crystal, symmetry, system, method, remark, result, experiment
monoclinic Mg2CdSnO4, Pm, "Ga-on-Mg substitution (Ga_Mg) (site 1 of 2), on 1 of 8 sublattice sites", rev-vdW-DF2, -, lattice constant a 3.541 Å; lattice constant b 3.996 Å; lattice constant c 7.483 Å; mean distance from the doped site to its 5 nearest neighbours 1.976 Å; change in volume per atom 1.604 %, -
Fe2STe, -, 2D form, PBEsol, doubtful, lattice constant a 3.671 Å; mean distance to the nearest neighbour 2.218 Å; height between the outermost atoms 2.730 Å; mean distance from Te to its 4 nearest neighbours 2.456 Å, -
Al3InGa2TeSe5, -, sheet, PBEsol, -, lattice constant a 3.834 Å; lattice constant b 10.12 Å; mean distance to the nearest neighbour 2.480 Å; height between the outermost atoms 5.197 Å; mean distance from In to its 4 nearest neighbours 2.644 Å; mean distance from Al to its 4 nearest neighbours 2.513 Å, -
Al2Cu, -, "slab model of the (101) surface, slab thickness of about 10 Å", PBE, -, lattice constant a 6.063 Å; lattice constant b 7.791 Å; mean distance to the nearest neighbour 2.518 Å; height between the outermost atoms 8.213 Å, -
hexagonal HfZrAs2, P-6m2, -, PBE, -, lattice constant a 3.818 Å; lattice constant c 12.86 Å, -
hexagonal MoPI, P63mc, -, r2SCAN+rVV10, -, lattice constant a 3.389 Å; lattice constant c 12.67 Å; density 6.688 g/cm³; mean distance to the nearest neighbour 2.559 Å; mean spacing of the layers 6.335 Å, -
SnHfGe2, R3m, -, PBE, -, lattice constant a 4.346 Å; lattice constant c 21.64 Å, -
AuBe5-type ZrCu5, -, -, PBEsol, -, lattice constant a 6.797 Å, a = 6.87 Å